DFT results

| compound | symmetry | system | functional | remark | cell volume per atom [Å^3/atom] | measured |
|---|---|---|---|---|---|---|
| face-centered cubic rhodium | - | - | DFT-PBEsol | - | 13.6 | volume = 13.75 Å³/atom (diffraction) |
| CdO | Fm-3m | - | DFT-PBE | - | 13.7 | volume = 12.95 Å³/atom (diffraction) |
| MgTe<sub>4</sub>Y<sub>2</sub> | P-6m2, #187 | (0001) biaxial strain, ε = -1% | MACE-MPA-0 (machine-learned potential) | - | 40.4 | - |
| IrRuSi<sub>4</sub> | R-3m, #166 | - | MACE-MPA-0 (machine-learned potential) | doubtful: it relaxed to a cell whose proportions differ from the given one's by over 8% | 15.5 | - |
| tetragonal lead titanate | - | - | DFT-PBEsol | - | 12.6 | volume = 12.68 Å³/atom (298 K, diffraction) |
| GaIn6P7 | R3m | - | MACE-MPA-0 (machine-learned potential) | - | 25.9 | - |
| hcp aluminum | - | - | DFT-PBE | - | 16.6 | Al (Fm-3m): volume = 16.41 Å³/atom (diffraction) |
| C<sub>2</sub>HfTa | P-3m1, #164 | - | DFT-PBE | - | 12.5 | - |
| Si<sub>4</sub>Ti<sub>2</sub>VZr | Pmm2, #25 | - | DFT-r2SCAN | - | 15.4 | - |
| HfSi<sub>8</sub>Ti<sub>2</sub>Zr | Cm, #8 | (001) biaxial strain, ε = +2.4% | PET-OMAD-S (machine-learned potential) | - | 15.5 | - |
| Ba<sub>3</sub>HfO<sub>9</sub>Pb<sub>2</sub> | Amm2, #38 | - | SevenNet-l3i5 (machine-learned potential) | - | 15.9 | - |
| InSi | F-43m, #216 | - | PET-MAD-S 1.6 (machine-learned potential) | - | 27.6 | - |